First-principles data

| formula | space group | system | theory | remark | average volume per atom [Å^3/atom] | measured |
|---|---|---|---|---|---|---|
| titanium platinum palladium silicide Ti<sub>2</sub>PtPdSi<sub>4</sub> | Pm | (100) biaxial strain, ε = -1.2% | PBE | - | 15.7 | - |
| CuO | P42/mmc | - | PBE | - | 11.4 | CuO (C2/c): volume 10.13 Å³/atom (diffraction) |
| CuZn5O6 | P-4m2 | - | SevenNet-l3i5 (machine-learned potential) | - | 12.3 | - |
| Li2CuInAs2 | R3m | pressure: 10 GPa | vdW-DF-cx | - | 16.6 | - |
| RhCo | P-6m2 | - | LDA | doubtful | 11.9 | - |
| intermetallic TaMo | I4<sub>1</sub>/amd | - | PBEsol | - | 16.3 | - |
| Hf1 O9 Pb3 Sn1 Zr1 | Pm | uniaxially strained by +0.5% along [100] | PET-OMat-S (machine-learned potential) | - | 14.7 | - |
| rubidium gold indium bromide Rb<sub>2</sub>AuInBr<sub>6</sub> | Fm-3m | - | PBE | - | 34.2 | - |
| Ge1 Si3 | Cm | (001) biaxial strain, ε = -1% | GFN1-xTB (tight binding) | - | 22.2 | - |
| Bi2 Ge1 S2 Te2 | I-4m2 | - | PBEsol | - | 27.1 | - |
| BiRuO3 | R3c | - | PBE | - | 12.3 | - |
| Ge3 Si1 | P3m1 | uniaxially strained by -1% along [0001] | LDA | - | 21.0 | - |
| CaF2-type CoSi<sub>2</sub> | - | uniaxially strained by +2.4% along [111] | PBEsol | - | 12.6 | unstrained CoSi2 (Fm-3m): volume 12.87 Å³/atom (diffraction) |
| NaCl-type YSe | - | - | PET-OMat-S (machine-learned potential) | - | 24.0 | volume 23.76 Å³/atom (diffraction) |
| intermetallic RuCoNi | I4mm | - | PET-OMat-S (machine-learned potential) | - | 11.8 | - |
| rhombohedral Al<sub>4</sub>C<sub>3</sub> | - | - | PET-MAD-S 1.6 (machine-learned potential) | - | 11.5 | volume 11.42 Å³/atom (diffraction) |
| Co1 H1 O2 | Cmcm | - | PET-OMat-S (machine-learned potential) | - | 7.7 | Co1 H1 O2 (P63/mmc): volume 7.77 Å³/atom (diffraction) |
| MgCu2-type SrAl2 | Fd-3m | - | PBEsol | - | 23.0 | - |
| TiVSi | R3m | at 6 GPa | r2SCAN | - | 15.0 | - |
| hcp V | P63/mmc | - | r2SCAN | - | 13.7 | V (Im-3m): volume 13.72 Å³/atom (diffraction) |
| LiF2H | R-3m | +1% biaxial strain in the (0001) plane | PET-OMat-S (machine-learned potential) | - | 8.9 | - |
| rhombohedral LiNbO<sub>3</sub> | R3c | (10-10) biaxial strain, ε = -0.5% | PET-OMat-S (machine-learned potential) | - | 11.0 | unstrained LiNbO3 (R3c): volume 10.63 Å³/atom (293 K, diffraction) |
| TiMoS2Te2 | P-6m2 | +1.5% biaxial strain in the (0001) plane | PBE+D3(BJ) | - | 21.2 | - |
| Mo1 Se5 Te3 W3 | P3m1 | - | rev-vdW-DF2 | - | 22.3 | - |